SrMg2P2O8 (P-3) by PBEsol → atomic volume 14.3 Å^3/atom
Si3Ge2Sn (I-4m2), neutral Sn-site vacancy (VSn), vs. pure elements, 30 atoms/cell by PET-MAD-S 1.6 (machine-learned potential) → formation energy 1.66 eV
PuPt2Si2 (P4/nmm), (100) surface, 4.2 Å film by LDA (remark: not the ground state) → magnetization M 1.09 Bohr magnetons per atom
Y5Ge3 (P6_3/mcm), substitutional Pt impurity at the Ge site (PtGe), 1 in every 12 substituted by PBEsol → energy of substitution 0.29 eV
Cd3InAlO6 (R3m), neutral Cd-site vacancy (VCd) (site 1 of 3), vs. pure elements, 33 atoms/cell by PBEsol → formation energy 4.87 eV
NaAgF2 (R-3m) by r2SCAN (remark: doubtful) → hole conductivity effective mass (directional harmonic mean) 1.453 m_e
ordered Ba1.5Sr0.5Ir4CuSb3 (Fmm2) by PET-OMat-S (machine-learned potential) → bulk modulus B0 105 GPa
YHfPt4Ga2 (P-6m2) by r2SCAN → density of states N(E) averaged over approximately EF ± 0.2 eV 0.454 states/eV per atom
Ir5In2Sn5 (I4mm), neutral Sn vacancy (site 1 of 2), 36-atom cell, from the pure elements by PBEsol → formation energy 3.26 eV
NaLiZnO2 (C2/m), (100) surface, 10.5 Å thick film by HISS (remark: doubtful: it includes the strain energy of another functional's geometry) → surface energy per unit area 0.51 J m⁻²
Fe4Pt3Ni7 (P4/mmm) by SevenNet-0 (machine-learned potential) → bulk modulus B0 199 GPa
ordered Cd0.5Zn0.5S0.75Se0.25 (R3m), substitutional Sb impurity at the Cd site (SbCd) (site 1 of 2), 1 in every 8 substituted by AM05 → total spin magnetic moment of the cell 0.914 Bohr magnetons, maximum atom-resolved spin moment 0.456 Bohr magnetons
MgS (F-43m) by PBEsol → atomic volume 22.5 Å^3/atom [experiment: MgS (Fm-3m): volume 17.61 Å³/atom (diffraction)]
Ca3Mg7Zn4 (C2/m), substitutional In impurity at the Mg site (InMg) (3-fold site), 1 in every 21 substituted by HSE06 → density of states N(E) averaged over approximately EF ± 0.4 eV 0.456 states/eV per atom
UPb2TeO8 (P2_1/c), neutral O-site vacancy (VO) (site 1 of 4), vs. pure elements, 24 atoms/cell by PBEsol → formation energy 3.01 eV
Zn6S5Se (C2), (100) surface, 11.5 Å thick film by HSE12 → ionization energy 6.83 eV
CaPtAl, thin (10-10)-oriented layer, approximately 12 Å thick, indexed in the ordered unit cell, with Zr on the outermost Ca sites by PBEsol → WF 3.66 eV
BaIrPdIn2 (P4/nmm), (100) surface, 7.0 Å thick film by PET-OMat-S (machine-learned potential) → surface energy per unit area 0.69 J m⁻²
BaP2O4H4 (P2/c), neutral O-site vacancy (VO), vs. pure elements, 44 atoms/cell by LDA (remark: doubtful: it includes the strain energy of another functional's geometry) → formation energy 4.55 eV
LaNiAgSi2 (P4/nmm), neutral La-site vacancy (VLa), supercell size: 30 atoms by PBEsol → density of states N(E) averaged over approximately EF ± 0.4 eV 0.451 states/eV per atom
perovskite SrSnO3 (Pnma), substitutional Lu impurity at the Sr site (LuSr), 1 in every 8 substituted by PBEsol+D3 (remark: doubtful: it includes the strain energy of another functional's geometry) → energy of substitution -0.63 eV
Ga2TaSbO8 (Cmmm), neutral O vacancy (next to 2 Ga and 1 Ta), 24-atom cell, from the pure elements by MACE-MPA-0 (machine-learned potential) → formation energy 4.12 eV
In5AlSb6 (P3m1), substitutional As impurity at the Sb site (AsSb) (site 4 of 6), 1 in every 18 substituted by HSE06 → calculated largest gap near EF 0.378 eV, calculated energy of the lowest unoccupied state relative to the highest occupied state 0.378 eV
ordered Hf0.125Zr1.875S (P3m1) by TPSS → density of states N(E) averaged over approximately EF ± 0.4 eV 0.537 states/eV per atom
ZnTe (P6_422), substitutional Nb impurity at the Zn site (NbZn), 1 in every 12 substituted by PBEsol+SOC → total spin magnetic moment of the cell 2.989 Bohr magnetons, maximum atom-resolved spin moment 1.762 Bohr magnetons, maximum on-site orbital magnetic moment (absolute value) 0.027 Bohr magnetons
V2NiCu (P4/mmm) by LDA → density of states N(E) averaged over approximately EF ± 0.2 eV 0.990 states/eV per atom, average electron speed at the Fermi level 3.319 10⁵ m/s
ordered GaSe0.25S0.75 (P-6m2), substitutional Pb impurity at the Ga site (PbGa) (site 4 of 4), 1 in every 24 substituted by r2SCAN+D3(BJ) → calculated largest gap near EF 0.355 eV, calculated energy of the lowest unoccupied state relative to the highest occupied state 0.144 eV
BaLa8Ir4 (C2/m), (110) surface, 8.2 Å thick film by r2SCAN → WF 2.61 eV
Sr2Au3Ga6 (P-62m) by HSE06 → density of states N(E) averaged over approximately EF ± 0.4 eV 0.341 states/eV per atom
SnB2O3F2 (P31m), freestanding sheet, 1 monolayer by HSE06 → calculated bandgap 5.21 eV [experiment: bulk SnB2O3F2 (P31m): band gap 5.1 eV (powder, UV-vis reflectance)]
Sc6Ge2PS3 (C2/m), neutral S-on-Ge antisite (SGe), vs. pure elements, 36 atoms/cell by HSE06 (remark: doubtful: it includes the strain energy of another functional's geometry) → formation energy -2.34 eV
Sc5GeSe2S3 (C2/m) by PET-OMAD-S (machine-learned potential) → bulk modulus B0 73 GPa